Simulation summary

Task: estimate the DFT-PBEsol result for MgCr2O4 in Fd-3m (remark: not the ground state).
Answer: magnetization M 0.86 μB per atom

Q: What does HSEsol give for Cu<sub>2</sub>PtFe in No. 119?
A: The magnetization M is 0.95 μB per atom.

Task: estimate the DFT-PBEsol result for Pd<sub>3</sub>Fe<sub>2</sub>Mn<sub>2</sub> in No. 44 (remark: doubtful).
Answer: magnetization M 0.13 μB per atom

Task: estimate the DFT-PBEsol result for TiCsSe<sub>2</sub> in No. 15 (-1% (100) biaxial strain).
Answer: magnetization M 0.25 μB per atom

Q: What does DFT-HSE06 give for cobalt metaborate (CoB<sub>2</sub>O<sub>4</sub>) in No. 15 (AFM ↑↑↓↓)?
A: The magnetization M is 0.00 μB per atom.

Q: What does DFT-PBEsol give for Al<sub>2</sub>MnGe in No. 63 (-3% (010) biaxial strain)?
A: The magnetization M is 0.18 μB per atom.

Task: estimate the DFT-r2SCAN result for MnK<sub>2</sub>Cl<sub>4</sub>Br<sub>2</sub> in No. 139 (+1.2% uniaxial deformation along [001]).
Answer: magnetization M 0.33 μB per atom

Q: What does WC give for SnNiRhPrSb in No. 129?
A: The magnetization M is 0.43 μB per atom.

Task: estimate the MS2 result for RuSi<sub>3</sub>O<sub>8</sub> in No. 71.
Answer: magnetization M 0.17 μB per atom

Task: estimate the MS1 result for CrTi2HfC2N2 in Cm (Cm order with 29% unlike pairs).
Answer: magnetization M 0.30 μB per atom

Task: estimate the LDA (VWN) result for D019 GaFe<sub>3</sub> in No. 194 (up-up-down spin configuration) (remark: doubtful: the run may have ended in a false, metastable or unconverged electronic or spin state).
Answer: magnetization M 0.30 μB per atom

Q: What does BLYP give for Mn<sub>5</sub>Ge<sub>2</sub> in No. 15?
A: The magnetization M is 2.17 μB per atom.
When Mn5Ge2 (κ, low-temperature phase) is measured, the saturation moment per atom is 0.14 μB (100 K, N-type ferrimagnet, compensation point 395 K).

Task: estimate the DFT-HSE06 result for VNbF<sub>6</sub> in No. 139 (+1% (110) biaxial strain).
Answer: magnetization M 0.00 μB per atom

Q: What does r2SCAN+D3(BJ) give for VZr<sub>2</sub>S<sub>4</sub>Te<sub>2</sub> in No. 8 (shear strain of +4.5% between the [010] and [001] directions)?
A: The magnetization M is 0.15 μB per atom.

Q: What does BEEF-vdW give for V5Te4 in I4/m (at 6 GPa) (remark: doubtful: the result may owe much to the strain of another method's geometry)?
A: The magnetization M is 0.06 μB per atom.

Task: estimate the DFT-r2SCAN result for Ag<sub>4</sub>Cr in No. 2 (with the lattice vectors of CrPt<sub>4</sub>).
Answer: magnetization M 0.00 μB per atom

Task: estimate the HSEsol result for VMgBr<sub>6</sub> in No. 148 (+3% (0001) biaxial strain).
Answer: magnetization M 0.12 μB per atom

Task: estimate the DFT-PBEsol result for Au<sub>3</sub>Mo in No. 139.
Answer: magnetization M 0.23 μB per atom

Task: estimate the rVV10 result for CoMn<sub>2</sub>Ge in No. 123 (+1.5% (001) biaxial strain).
Answer: magnetization M 1.33 μB per atom
Experiment gives unstrained CoMn2Ge (F-43m) a saturation moment per atom of 0.7475 μB (polycrystal, 5 K, SQUID).

Task: estimate the vdW-DF-C09 result for Cu<sub>5</sub>NiPt<sub>4</sub> in No. 123 (with the lattice vectors of Pt<sub>4</sub>AuCu<sub>5</sub>).
Answer: magnetization M 0.05 μB per atom

Q: What does DFT-PBEsol give for Co4CuAl3 in P4mm?
A: The magnetization M is 0.60 μB per atom.

Task: estimate the vdW-DF2 result for Ni<sub>4</sub>PdMn<sub>3</sub> in No. 139.
Answer: magnetization M 0.65 μB per atom

Task: estimate the DFT-PBEsol result for Hf2MnPt9 in I4/mmm (remark: not the ground state).
Answer: magnetization M 0.39 μB per atom

Q: What does DFT-PBEsol give for sodium manganese dioxide (NaMnO<sub>2</sub>) in No. 2?
A: The magnetization M is 0.00 μB per atom.

Q: What does DFT-PBEsol give for ZnPt<sub>4</sub>Fe in No. 123?
A: The magnetization M is 0.59 μB per atom.

Q: What does r2SCAN+rVV10 give for hexagonal Laves phase Co<sub>3</sub>Mn<sub>2</sub>Ge in No. 194 (ε<sub>biax</sub> = -1.5% in the (11-20) plane, all other strains zero)?
A: The magnetization M is 2.11 μB per atom.

Q: What does DFT-PBEsol give for uranium diantimonide (USb<sub>2</sub>) in No. 129?
A: The magnetization M is 0.00 μB per atom.

Task: estimate the DFT-HSE06 result for neptunium trichloride (NpCl<sub>3</sub>) in No. 176.
Answer: magnetization M 1.00 μB per atom

Q: What does OFR2 give for AlFe<sub>7</sub> in No. 225?
A: The magnetization M is 2.16 μB per atom.

Task: estimate the SOGGA result for vanadium monosulfide (VS) in No. 186 (parallel spins).
Answer: magnetization M 1.13 μB per atom

Task: estimate the DFT-r2SCAN result for TlFe<sub>5</sub> in No. 123.
Answer: magnetization M 2.22 μB per atom

Task: estimate the r2SCAN+rVV10 result for MnLa<sub>2</sub>CdO<sub>6</sub> in No. 148 (with the lattice vectors of MgLa<sub>2</sub>MnO<sub>6</sub>).
Answer: magnetization M 0.30 μB per atom